First-principles data

We ran HSE06+D3 on CdIInO6 (space group P321) and found that its magnetic moment per atom is 0.00 μB/atom.
When FeSbV (space group F-43m) is calculated with DFT-r2SCAN, the calculated band gap is 0.00 eV.
When MgCoGe (space group P4/nmm) is calculated with DFT-r2SCAN, the heat of formation is -0.21 eV/atom.
We ran NEVPT2 on ScVO4 (space group Cmcm) and found that its vertical excitation energy to the ⁴T2 state of Cr(III) is 1.83 eV and its ⁴A2→⁴T1(F) transition energy of Cr³⁺ is 2.88 eV.
When Cu2As4S3Cl2 (space group P21/m) is calculated with r2SCAN+rVV10, the barrier height for layer gliding is 14.08 meV/Å² and the barrier height for layer gliding (at the higher-barrier gap where there are two) is 14.98 meV/Å².
We ran r2SCAN+rVV10 on ClCuO2Sr2 (space group R-3m) and found that its calculated band gap is 2.86 eV.
When Cl6CuRhTl2 (space group R3) is calculated with r2SCAN+rVV10, the calculated band gap is 1.23 eV.
When HfZr2(10-12) surface (space group P6/mmm) is calculated with DFT-r2SCAN, the γ_surf is 2.09 J m-2.
When InPd6Po (space group P4/mmm) is calculated with DFT-r2SCAN, the calculated band gap is 0.00 eV.
When CoCuGa (space group P4mm) is calculated with DFT-r2SCAN, the average volume per atom is 11.8 Å³/atom.
When H in an interstitial position in Pt3U (space group Pm-3m) is calculated with DFT-r2SCAN, the binding energy for single-H insertion is -0.74 eV, the volume occupied by a single inserted H atom is 5.6 Å³ and the total magnetic moment of the cell with one extra H atom relative to the pristine cell is 0.58 μ_B.
When the TiN/1.8 nm HfO2/0.78 nm SiO2 gate stack with a capping plane containing 1 Y is calculated with our DFT code (LDA), the gate threshold voltage is -0.270 V, the channel carrier density ns is 14.8 10¹²/cm², the Φm,eff is 3.94 eV and the separation work is 5.35 J m-2.
We ran DFT-PBE on C15 LaRh2(111) surface (another cut) and found that its γ_surf is 1.49 J m-2.
When the F–Si–NH–Si(O)(O)–F dimer under −1% strain is calculated with DFT-PBE, the sum of the strain and steric energies is 0.33 eV per dimer and the ionization potential (IP) is 5.36 eV.
We ran VASP (PBEsol with hybrid band edges) on zinc-doped GaSb with a dopant concentration of 10^17.8 cm⁻³, annealed at 400 °C after growth at 400 °C, an anion share of 0.6 and a hydrogen partial pressure of 10^−1 bar and found that its decimal logarithm of the hole number density per cubic centimetre is 17.81, its log10(compensating charge concentration [cm^-3]) is 12.22, its log₁₀(solubility/cm⁻³) is 20.01 and its thermodynamic supersaturation is -0.667 eV.
We ran r2SCAN+rVV10 on RbInBr2 (space group I41/amd) and found that its ρ is 3.98 g/cc, its decomposition energy (negative if stable) is 53 meV per atom and its cohesive energy is 2.93 eV/atom.
We ran DFT-HSE06 on Ba2N2Zn (space group I4/mmm) and found that its calculated minimum direct energy gap is 1.28 eV.
We ran our DFT code (PBE) on Os/Ru(0001) under +1.5% strain at 275 °C and 10000 Pa and found that its lowest second-layer exchange energy is -0.27 eV, its Ea(O + H) is 1.59 eV, its Ea(OH + H) is 0.84 eV and its log10 of the surface cleaning time in seconds is 1.28.
When Si: the Si(001) surface with 1 N and 3 O added, structure ce093e is calculated with our DFT code (PBEsol), the net change in energy since the start is 0.20 eV.
We ran r2SCAN+rVV10 on L10 PtV and found that its maximum local moment m_max is 0.86 μ_B, its saturation magnetization is 0.00 T, its spin polarization ratio at the Fermi energy (absolute value) is 0.0 % and its FM stabilisation energy against the most favourable competing order is -25 meV per magnetic atom.
We ran r2SCAN+rVV10 on ThSnF6 (space group P21/m) and found that its average volume per atom is 14.0 Å³/atom.
When BaNaO7ScSi2 (space group P21/m) is calculated with DFT-r2SCAN, the heat of formation is -3.20 eV/atom.
We ran vdW-DF-cx on F6ITl (space group R-3) and found that its average volume per atom is 17.7 Å³/atom.
We ran DFT-r2SCAN on β-molybdenum disilicide and found that its heat of formation is -0.44 eV/atom. Experiment gives MoSi2 (I4/mmm) a formation enthalpy of -137 kJ/mol (give or take 0.016, at 298 K, by combustion calorimetry).